Mg2CoCuO6 (R3) | hybrid DFT (HSE06) | computed band gap E_g: 0.00 eV
α-Ti (P63/mmc), +6.75% shear strain between [0001] and [11-20] | hybrid DFT (HSE06) | computed band gap E_g: 0.00 eV; vs observed: unstrained Ti (P63/mmc): band gap = 0 eV (a metal, no gap)
Sn (P6/mmm) | HSE03 | computed band gap E_g: 0.00 eV; vs observed: Sn (α, Fd-3m): band gap = 0.0 eV (0 K)
MgSc2HfO6 (P-6m2, hexagonal) | HSEsol | computed band gap E_g: 1.65 eV
Cs2KInH4 (Cm, monoclinic) | hybrid DFT (HSE06) | computed band gap E_g: 1.72 eV
V4C3 (R-3m) | HSE12+SOC | computed band gap E_g: 0.00 eV
In4N2AsSb (P-4m2) | optB88-vdW | computed band gap E_g: 0.00 eV
CaVCrB6 (Imm2), +0.8% biaxial strain in the (001) plane | HSE12s | computed band gap E_g: 0.00 eV
cinnabar-type HgSe (P3221), on the lattice of HgS | PBE0@PBE | computed band gap E_g: 1.66 eV; vs observed: unstrained HgSe (F-43m): band gap = 0.0 eV (zero-gap material)
Na3Zn (Fm-3m, cubic) | DFT-PBEsol | computed band gap E_g: 0.00 eV
ordered In0.2Ga0.8P0.4As0.6 (Imm2, orthorhombic), -3% [010] uniaxial strain | DFT-PBEsol | computed band gap E_g: 0.57 eV
Y5Sc3Sb6As2 (R-3m) | DFT (r2SCAN) | computed band gap E_g: 0.00 eV
Mn5Ni6Si (Immm, orthorhombic) | PBEsol+DMFT | computed band gap E_g: 0.00 eV
S (C2/c, monoclinic), biaxially strained by -0.75% in the (100) plane | TPSSh | computed band gap E_g: 2.99 eV; vs observed: unstrained S (Fddd): band gap = 2.5 eV
ordered K0.25Rb0.75LiTe (Fmm2, orthorhombic) | HISS | computed band gap E_g: 3.43 eV
C2H6N10O2 (P-1, triclinic) | B1WC | computed band gap E_g: 4.70 eV
Ta3W2Mo3 (Imm2, orthorhombic) | AM05 | computed band gap E_g: 0.00 eV
Mo2As3 (C2/m), -2% uniaxial strain along [001] | hybrid DFT (HSE06) | computed band gap E_g: 0.00 eV
Sr2BiTaO6 (Fm-3m), on the lattice of Ba2BiTaO6 | hybrid DFT (HSE06) | computed band gap E_g: 3.43 eV
BaMgAu (P4/nmm, tetragonal) | WC (remark: doubtful: it relaxed to a cell whose proportions differ from the given one's by over 8%) | computed band gap E_g: 0.00 eV
Al2Se3S2 (Cm, monoclinic), +1% [010] uniaxial strain | DFT-PBEsol | computed band gap E_g: 1.85 eV
Mg4ZnS5 (R3m) | hybrid DFT (HSE06) | computed band gap E_g: 3.93 eV
Pb3HgS4 (P4/mmm, tetragonal) | vdW-DF3-opt2 | computed band gap E_g: 0.00 eV
CsRbNaYCl6 (F-43m, cubic), biaxially strained by -2.4% in the (001) plane, cell otherwise fixed | DFT (LDA) | computed band gap E_g: 4.87 eV